First-principles data

Crystal & Symmetry & System & Method & Remark & ω$_{max}$(Γ) [cm-1] & measured \\
\hline
α-quartz SiO$_2$ & - & +3% biaxial strain in the (0001) plane & PBEsol+D3(BJ)-ATM & without LO-TO splitting & 1135 & unstrained SiO2 (P3221): highest zone-centre phonon = 1157 cm⁻¹ (1.5 K, infrared reflectivity fit) \\
hexagonal Zr$_3$Si$_3$N$_8$ & P$\bar{6}$ & - & DFT (PBE) & without LO-TO splitting & 932 & - \\